AlTaO4 (space group C2/c); r2SCAN (remark: doubtful; without LO-TO splitting); maximum zone-center phonon frequency (no LO-TO splitting) 835 cm^-1
CsRb5C2O6F2 (space group Pm); r2SCAN; m_e* 0.55 m_e
Pb5Ge3Si2 (space group R3m), on the lattice of Sn5Ge3Si2; r2SCAN; average nearest-neighbor distance 2.677 Å; average of the 4 shortest interatomic distances from the Pb site 2.906 Å
CaYC4 (space group Cmmm); PBEsol; DOS within ~0.2 eV of E_F 0.151 states/eV per atom; Voigt–Reuss–Hill shear modulus 38.87 GPa; Young's modulus (Voigt–Reuss–Hill average) 102.5 GPa; Hill-averaged Poisson ratio 0.318; v_L (polycrystal) 6.463 km s⁻¹; transverse acoustic velocity v_T in polycrystalline form 3.339 km s⁻¹
AgHg2AlTe4 (space group I-42m); PET-OMat-S (machine-learned potential); Voigt–Reuss–Hill shear modulus 14.78 GPa; Young's modulus (Voigt–Reuss–Hill average) 39.05 GPa; stiffness matrix element C11 49.64 GPa; stiffness matrix element C12 30.76 GPa; stiffness matrix element C13 30.50 GPa; stiffness matrix element C33 45.12 GPa
Hf2O (space group P-3m1); r2SCAN; DOS within ~0.2 eV of E_F 0.214 states/eV per atom; avg. Fermi velocity v_F 7.049 10⁵ m/s; isotropically averaged Drude plasma energy 4.370 eV; intraband plasma frequency ω_p (E ∥ ab) 3.737 eV; ħω_p,c 5.419 eV; product of resistivity and electron mean free path, averaged over directions 18.83 10⁻¹⁶ Ω m²
SrRuTeO6 (space group P312); BEEF-vdW (remark: doubtful: the gap is so narrow that the bands may be crossed or inverted); theoretical E_g 0.02 eV
SrAg2Te2 (space group P-3m1); PET-OMAD-S (machine-learned potential); ΔE_f -0.70 eV atom⁻¹
GaO (space group Imm2), +0.5% [010] uniaxial strain; r2SCAN (remark: without LO-TO splitting); maximum zone-center phonon frequency (no LO-TO splitting) 646 cm^-1
Cu2CdVS2Se2 (space group Fmm2), on the lattice of Cu2CdSnS2Se2; WC; DOS within ~0.2 eV of E_F 0.406 states/eV per atom; near-E_F spin polarization 99.66 %; largest local spin magnetic moment μ_spin 1.298 Bohr magnetons
MgHg2Te3 (space group Cmc21); HSE06; cell volume per atom 34.8 Å3/atom
Ag2ZnGeTe4 (space group I-42m); HSEsol; cell volume per atom 29.6 Å3/atom
ScIn3GaN5 (space group R3m); HSE06; theoretical E_g 1.43 eV
Na2LiI3Br6 (space group C2/m); PBEsol; mass density 3.665 g/cm3; average nearest-neighbor distance 2.754 Å; lattice parameter a 7.632 Å; cell parameter along the b axis 13.36 Å; lattice parameter c 8.559 Å; conventional unit-cell parameter β 108.5 deg
TaWMo4 (space group Cmmm); EAM (force field); incompressibility 268 GPa
BaPbSe2 (space group P63/mmc); SG4; Voigt–Reuss–Hill shear modulus 22.16 GPa; Young's modulus (Voigt–Reuss–Hill average) 57.18 GPa; stiffness matrix element C11 63.83 GPa; stiffness matrix element C12 32.39 GPa; stiffness matrix element C13 34.73 GPa
Ni3In (space group Pm-3m); LDA; net magnetic moment μ 0.15 μB per atom
TiN (space group Pm-3m); LDA; cell volume per atom 11.1 Å3/atom; vs experimental value: TiN (Fm-3m): volume 9.51 Å³/atom (diffraction)
ω-Zr (space group P6/mmm); PBEsol; theoretical E_g 0.00 eV; vs experimental value: band gap 0 eV (ω, a metal, no gap)
rutile GeO2; GW (G0W0 from HSE06); theoretical E_g 4.76 eV; vs experimental value: band gap 4.68 eV (rutile, 10 K, optical absorption)
Ti3AlN4 (space group Pm-3m); PET-OMAD-S (machine-learned potential); cell volume per atom 9.2 Å3/atom
ZnSeO4 (space group I41/a), in the ZnMoO4 lattice; rVV10; theoretical E_g 1.04 eV
GeTe2 (space group P41212); r2SCAN; lowest optical-branch frequency at the BZ center (negative for an imaginary mode) 27.65 cm^-1
FrK4Br5 (space group Immm); HLE16; orientationally averaged electronic relative permittivity ε_r,∞ 2.094; orientationally averaged refractive index in the long-wavelength limit 1.447